Crystal & Symmetry & Case & Theory & Remark & Result & measured \\
\hline
MoGeSi & I4mm & - & optB88-vdW & doubtful: it includes the strain energy of another functional's geometry & formation energy -0.1 eV per atom & - \\
Li2La2Si2Ge & No. 36 & - & DFT-LDA & doubtful: it includes the strain energy of another functional's geometry & energy of mixing from Li2La2Ge3 and Li2La2Si3 in the Cmcm structure 16.37 meV/atom & - \\
Co3Pt2Ni3 & P-4m2 & under +0.8% of biaxial strain in the (001) plane & AM05 & - & density of states within about 0.4 eV of the Fermi level 1.175 states/eV per atom; spin polarisation near the Fermi level -56.65 %; largest spin moment on one atom 1.826 μB & - \\
In4AlAs2Sb3 & No. 160 & (11-20) slab, thickness t = 6.8 Å & GGA-PBE & - & electron affinity 4.4 eV & - \\
VS2O8 & No. 146 & - & PBEsol+U & - & largest spin moment on one atom 1.276 μB & - \\
HfZrN2 & No. 187 & - & PET-OMat-S (machine-learned potential) & without LO-TO splitting & highest zone-center phonon frequency 626 cm⁻¹ & - \\
MgZnTe2 & P3m1 & (11-20) surface, 8.8 Å film & GGA-PBEsol & - & surface energy 0.3 J/m² & - \\
Au & No. 225 & substitutional Ag atom (Ag_Au), 1/27 substitution & PBE+D3(BJ) & doubtful: it includes the strain energy of another functional's geometry & substitution energy -0.2 eV & - \\
HfTi3O8 & No. 10 & O-site Cl (Cl_O) (site 3 of 4), 12.5% Cl doping & GGA-PBEsol & - & lattice constant a 4.839 Å; lattice constant b 3.056 Å; lattice constant c 9.636 Å; mean distance from the doped site to its 3 nearest neighbours 2.474 Å; change in volume per atom 9.064 % & - \\
In2GaAl2P5 & No. 8 & P-site Sb (Sb_P) (site 3 of 5), 1/15 substitution & HSE06@PBE & - & calculated widest gap near the Fermi level 1.939 eV; calculated gap between filled and empty levels 1.939 eV & - \\
Si3GeSn2 & P3m1 & neutral Sn-on-Ge antisite, 24-atom cell & PBE+D3 & - & density of states within about 0.4 eV of the Fermi level 0.045 states/eV per atom & - \\
Pb6S3SeTe2 & C2/m & (100) surface, 19.8 Å film & HSE06 hybrid DFT & - & calculated band gap 1.0 eV & - \\
antifluorite K2S & - & S-site As (As_S), 1/8 substitution & GGA-PBEsol & - & net spin moment of the cell 1.001 μB; largest spin moment on one atom 0.325 μB & - \\
InGaAl2N4 & I-4 & (100) surface, 6.8 Å film & HSEsol & - & calculated band gap 0.9 eV & - \\
Ge4Si & C2/m & neutral Ge vacancy (site 4 of 4), 30-atom cell & PBE0 & doubtful & net spin moment of the cell 0.500 μB; largest spin moment on one atom 0.140 μB & - \\
gamma-ZnCl2 & - & 2D form, 3L & HSE06@PBE & - & calculated band gap 5.4 eV & - \\
Si3Ge & No. 115 & - & Tersoff (force field) & - & energy of mixing from Ge and Si in the Fd-3m structure 5.782 meV/atom & - \\
Ba2YTaO6 & Fm-3m & Sn substituting for Ta, 1 in 4 & GGA-PBE & doubtful & net spin moment of the cell 0.004 μB; largest spin moment on one atom 0.005 μB & - \\
V2TaMoC4 & No. 12 & - & GGA-PBEsol & - & elastic Debye temperature 739.5 K & - \\
monoclinic InSe & - & 2D form, 4L & r2SCAN meta-GGA & - & mean electron effective mass 0.31 electron masses & - \\
TaNbGa6 & No. 12 & (010) slab, thickness t = 9.6 Å & GGA-PBE & - & work function 4.3 eV & - \\
CoFe & Cmmm & (010) surface, 4.0 Å film & DFT-LDA & doubtful: it includes the strain energy of another functional's geometry & surface energy 2.7 J/m² & - \\
NaBaBi & No. 189 & (10-10) slab, thickness t = 14.8 Å & HSE06@PBE & - & calculated smallest direct gap 0.815 eV & - \\
GaAl2P2As & No. 156 & (11-20) slab, thickness t = 7.8 Å & HSE06@PBE & - & ionization potential 5.9 eV & - \\
wurtzite ZnO & - & (10-10) slab, thickness t = 5.7 Å & HSE06@PBE & - & ionization potential 7.4 eV & ionisation energy 7.82 eV ((10-10) face) \\
Sn3GeO8 & No. 65 & Sn-site Al (Al_Sn) (site 2 of 2), 1/6 substitution & DFT-LDA & - & calculated widest gap near the Fermi level 1.160 eV; calculated gap between filled and empty levels 0.000 eV & - \\
Be3B2O6 & No. 136 & - & GGA-PBEsol & - & volume 7 Å³ per atom & - \\
Hf3Co2Ge3 & No. 63 & - & SevenNet-l3i5 (machine-learned potential) & - & volume 16 Å³ per atom & - \\
Nb2TiC3 & No. 164 & C-site N (N_C) (next to 6 Nb), 3.7% N doping & GGA-PBE & - & density of states within about 0.4 eV of the Fermi level 0.347 states/eV per atom & - \\
In2Al5GaAs8 & No. 44 & - & vdW-DF-C09 & - & hole mass (harmonic mean over directions) 0.165 m_e & - \\
WGeSi & No. 107 & (110) slab, thickness t = 11.6 Å & GGA-PBE & - & mean distance to the nearest neighbour 2.568 Å; distance between the film's outermost nuclei 9.707 Å; shortest distance between two atoms 2.498 Å & - \\
AlIn3Sb4 & P-43m & - & HSEsol & doubtful: it includes the strain energy of another functional's geometry & energy of mixing from AlSb and InSb in the F-43m structure 2.995 meV/atom & - \\